Computed values

When Cr2SrF10 (C2) is calculated with PBE+U, the lattice constant a is 9.435 Å, the lattice constant b is 6.922 Å, the lattice constant c is 7.570 Å and the β of the conventional cell is 116.1 °.
We ran DFT-PBEsol on Ni2HfSi2 (I4/mmm) and found that its lattice constant a is 3.711 Å, its lattice constant c is 9.603 Å, its density is 8.840 g/cm³, its mean distance to the nearest neighbour is 2.365 Å, its shortest distance from Ni to its first shell of neighbours is 2.240 Å and its longest distance from Ni to its first shell of neighbours is 2.240 Å.
When hcp tin is calculated with DFT-PBE, the lattice constant a is 3.359 Å, the lattice constant c is 5.672 Å, the density is 7.115 g/cm³, the mean distance to the nearest neighbour is 3.359 Å, the shortest distance from Sn to its first shell of neighbours is 3.359 Å and the longest distance from Sn to its first shell of neighbours is 3.436 Å. In experiments on Sn (body-centred tetragonal, I41/amd), the density is 7.28 g/cm³.
We ran DFT-PBEsol on MoHfO5 (C2) (at 4 GPa) and found that its lattice constant a is 12.79 Å, its lattice constant b is 4.806 Å, its lattice constant c is 5.504 Å, its density is 7.168 g/cm³, its mean distance to the nearest neighbour is 1.871 Å and its shortest distance from O to its first shell of neighbours is 1.755 Å.
When MnN (manganese mononitride) (I-4m2) (+1.5% biaxial strain in the (001) plane) is calculated with DFT-PBE, the lattice constant a is 3.080 Å, the lattice constant c is 4.237 Å, the density is 5.698 g/cm³, the mean distance to the nearest neighbour is 1.869 Å, the shortest distance from Mn to its first shell of neighbours is 1.869 Å and the longest distance from Mn to its first shell of neighbours is 1.869 Å.
When Ge2STe (Cm) is calculated with DFT-PBEsol, the lattice constant a is 7.135 Å, the lattice constant b is 3.981 Å, the lattice constant c is 6.800 Å, the density is 5.555 g/cm³, the mean distance to the nearest neighbour is 2.592 Å and the β of the conventional cell is 109.3 °.
We ran DFT-PBEsol on Ni3IrGeSi3 (Pm) (-1.5% biaxial strain in the (001) plane) and found that its lattice constant a is 5.147 Å, its lattice constant b is 3.339 Å, its lattice constant c is 5.897 Å, its density is 8.604 g/cm³, its mean distance to the nearest neighbour is 2.309 Å and its shortest distance from Ge to its first shell of neighbours is 2.298 Å.
When Au3Na4 (Cmmm) is calculated with DFT-PBEsol, the lattice constant a is 4.957 Å, the lattice constant b is 20.01 Å, the lattice constant c is 2.837 Å, the density is 8.059 g/cm³, the mean distance to the nearest neighbour is 2.837 Å and the shortest distance from Au to its first shell of neighbours is 2.837 Å.
We ran DFT-r2SCAN on Co6HfGe4Si2 (P-6m2) and found that its lattice constant a is 4.960 Å, its lattice constant c is 7.582 Å, its density is 9.032 g/cm³, its mean distance to the nearest neighbour is 2.390 Å, its shortest distance from Si to its first shell of neighbours is 2.360 Å and its longest distance from Si to its first shell of neighbours is 2.369 Å.
We ran DFT-PBEsol on Ni3Ru3ZrSc (P-4m2) (-0.8% uniaxial strain along [110]) and found that its lattice constant a is 3.825 Å, its lattice constant c is 7.445 Å, its density is 9.382 g/cm³, its mean distance to the nearest neighbour is 2.650 Å, its shortest distance from Zr to its first shell of neighbours is 2.694 Å and its longest distance from Zr to its first shell of neighbours is 2.715 Å.
We ran DFT-PBE on Ni3Co5Si2Ge2 (Pmm2) and found that its lattice constant a is 3.947 Å, its lattice constant b is 4.987 Å, its lattice constant c is 6.868 Å, its density is 8.256 g/cm³ and its mean distance to the nearest neighbour is 2.333 Å.
We ran DFT (LDA) on thortveitite-type indium disilicate (-3% biaxial strain in the (100) plane) and found that its lattice constant a is 6.713 Å, its lattice constant b is 8.303 Å, its lattice constant c is 4.563 Å, its density is 5.294 g/cm³, its mean distance to the nearest neighbour is 1.706 Å and its shortest distance from In to its first shell of neighbours is 2.083 Å. In the lab, In2Si2O7 (C2/m) shows a = 6.626, b = 8.604, c = 4.707 Å (single crystal, 300 K, single-crystal X-ray diffraction, on the paper's own axes). In the lab, unstrained In2Si2O7 (C2/m) shows a density of 5112 kg/m³, or 5.112 g/cm³.
We ran DFT-PBEsol on MgGaInO4 (R3m) (+0.5% uniaxial strain along [0001]) and found that its lattice constant a is 3.340 Å, its lattice constant c is 25.43 Å, its density is 5.531 g/cm³, its mean distance to the nearest neighbour is 1.990 Å, its shortest distance from Ga to its first shell of neighbours is 1.930 Å and its longest distance from Ga to its first shell of neighbours is 1.962 Å.
When tetragonal Ruddlesden-Popper Sr3Hf2O7 (I4/mmm) (+2.4% uniaxial strain along [110]) is calculated with DFT-PBE, the lattice constant a is 4.163 Å, the lattice constant c is 20.94 Å, the density is 6.701 g/cm³, the mean distance to the nearest neighbour is 2.201 Å, the shortest distance from Hf to its first shell of neighbours is 2.069 Å and the longest distance from Hf to its first shell of neighbours is 2.087 Å.
We ran DFT-PBEsol on PtCoRuSi6 (P3m1) and found that its lattice constant a is 3.823 Å, its lattice constant c is 10.20 Å, its density is 6.737 g/cm³, its mean distance to the nearest neighbour is 2.345 Å, its shortest distance from Co to its first shell of neighbours is 2.236 Å and its longest distance from Co to its first shell of neighbours is 2.363 Å.
We ran PBE+D3(BJ) on HfS3 (hafnium trisulfide) (P2_1/m) (+3% biaxial strain in the (001) plane) and found that its lattice constant a is 5.197 Å, its lattice constant b is 3.680 Å, its lattice constant c is 8.725 Å, its density is 5.512 g/cm³, its mean distance to the nearest neighbour is 2.337 Å and its shortest distance from S to its first shell of neighbours is 2.083 Å. Experiment gives HfS3 (monoclinic ZrSe3-type, P21/m) a = 5.114, b = 3.608, c = 8.974 Å (powder XRD, on the paper's own axes). Experiment gives unstrained HfS3 (P21/m) a density of 5.7 g/cm³.
When MnMg7As4 (P-42m) (at 1 GPa) is calculated with DFT-PBE, the lattice constant a is 6.207 Å, the lattice constant c is 7.036 Å, the density is 3.214 g/cm³ and the mean distance to the nearest neighbour is 2.625 Å.
We ran DFT-PBEsol on AlGa4InP6 (Cm) (+1.5% biaxial strain in the (100) plane) and found that its lattice constant a is 20.05 Å, its lattice constant b is 3.943 Å, its lattice constant c is 6.499 Å, its density is 3.921 g/cm³, its mean distance to the nearest neighbour is 2.376 Å and its shortest distance from Ga to its first shell of neighbours is 2.334 Å.
We ran rev-vdW-DF2 on Mn2AsCl (P4mm) and found that its lattice constant a is 3.902 Å, its lattice constant c is 5.329 Å, its density is 4.507 g/cm³ and its mean distance to the nearest neighbour is 2.427 Å.
We ran DFT-PBEsol on GeSi5C6 (P3m1) (-3% uniaxial strain along [11-20]) and found that its lattice constant a is 3.095 Å, its lattice constant c is 15.28 Å, its density is 3.809 g/cm³, its mean distance to the nearest neighbour is 1.876 Å, its shortest distance from C to its first shell of neighbours is 1.870 Å and its longest distance from C to its first shell of neighbours is 1.979 Å.
We ran DFT-PBE on NaCl-type gallium(III) nitride (+1.6% uniaxial strain along [111]) and found that its lattice constant a is 4.286 Å, its density is 7.067 g/cm³, its mean distance to the nearest neighbour is 2.143 Å, its shortest distance from N to its first shell of neighbours is 2.143 Å, its longest distance from N to its first shell of neighbours is 2.143 Å and its mean transverse strain is -0.191 %. Experiment gives unstrained GaN (hexagonal, P63mc) a density of 6.07 g/cm³.
We ran DFT-PBEsol on CuCoGeSi (Pm) (+0.8% uniaxial strain along [010]) and found that its lattice constant a is 5.251 Å, its lattice constant b is 3.413 Å, its lattice constant c is 5.782 Å, its density is 7.153 g/cm³, its mean distance to the nearest neighbour is 2.311 Å and its shortest distance from Ge to its first shell of neighbours is 2.312 Å.
When Hf4Zr2C3N3 (Cm) (-1.2% biaxial strain in the (010) plane) is calculated with DFT-PBE, the lattice constant a is 16.77 Å, the lattice constant b is 3.291 Å, the lattice constant c is 5.596 Å, the density is 11.11 g/cm³, the mean distance to the nearest neighbour is 2.261 Å and the shortest distance from Zr to its first shell of neighbours is 2.269 Å.
We ran DFT-r2SCAN on MnCd3Te4 (Pmm2) and found that its lattice constant a is 4.595 Å, its lattice constant b is 9.198 Å, its lattice constant c is 6.488 Å, its density is 5.466 g/cm³ and its mean distance to the nearest neighbour is 2.788 Å.